compound  symmetry  case  measured  theory  remark  result
sodium yttrium tetrafluoride  R-3m, No. 166  -  -  DFT (PBE)  doubtful  lowest optical phonon at the zone centre (negative if imaginary) 122.8 cm⁻¹
BaSrAl8  Cmmm  +1.6% uniaxial strain along [100]  -  DFT (PBEsol)  -  calculated band gap 0.00 eV
HfO6Pb2Sn  R3m, No. 160  uniaxial strain ∥ [11-20]: -4.5%  -  HSE06@PBE  doubtful: the step to a band edge, which was taken from another method's bands, may not hold here  calculated band gap 4.34 eV
In9La11Ni4  Cmmm, No. 65  +3.38% [001]/[010] shear strain  -  revPBE  -  density of states within about 0.4 eV of the Fermi level 0.732 states/eV per atom
Ti2CuAl2  R3m  -  -  PET-OMat-S (machine-learned potential)  -  elastic constant C44 36.03 GPa; Poisson's ratio (Hill average) 0.389; longitudinal speed of sound in a polycrystal 5.408 km/s; transverse speed of sound in a polycrystal 2.305 km/s; elastic Debye temperature 308.4 K
ditantalum pentoxide  I4/mmm, No. 139  -  Ta2O5 (Amm2): band gap 4.0 eV (powder, diffuse reflectance)  r2SCANh  -  calculated smallest direct gap 2.864 eV
NaSn3  Pm-3m, No. 221  same cell size and shape as NaPb3  -  MACE-MPA-0 (machine-learned potential)  without LO-TO splitting  top optical phonon 131 cm⁻¹
antifluorite dilithium oxide  -  (110)-plane biaxial strain: +1.2%  unstrained Li2O (Fm-3m): band gap 8.0 eV (single crystal)  HSE06+D3(BJ)  -  calculated band gap 6.56 eV
Cs2I6KSc  Fm-3m, No. 225  -  -  CHGNet 0.3.0 (machine-learned potential)  -  volume 49.8 Å³ per atom
ReS4V  P-3m1, No. 164  -  -  r2SCAN+rVV10  doubtful: it includes the strain energy of another functional's geometry  energy of formation -0.74 eV per atom
tetragonal BaTiO3  P4mm  -  a = 3.996, c = 4.031 Å (neutron powder diffraction), density 6.017 g/cm³ (theoretical (fully dense) density)  DFT (PBEsol)  -  lattice constant a 3.962 Å; lattice constant c 4.061 Å; density 6.072 g/cm³; mean distance to the nearest neighbour 2.086 Å; shortest distance from Ti to another atom 1.838 Å
Hg2Te3Zn  C2, No. 5  uniaxial strain ∥ [100]: +1%  -  DFT (PBE)  -  longest distance from Te to its first shell of neighbours 2.773 Å; mean transverse strain -0.545 %
As2Ba3CaO  P4/mmm, No. 123  -  -  MACE-MPA-0 (machine-learned potential)  -  elastic constant C44 4.26 GPa; Poisson's ratio (Hill average) 0.326
Co2Fe3Ni  P4/mmm, No. 123  (001)-plane biaxial strain: -3%  -  DFT (PBE)  -  net moment 2.08 μB per atom
Ge5Sn  I-4m2, No. 119  -  -  DFT (PBE)  -  volume 26.0 Å³ per atom
Ag3Ni3Sn2  P-6m2, No. 187  -  -  DFT (PBEsol)  -  volume 15.3 Å³ per atom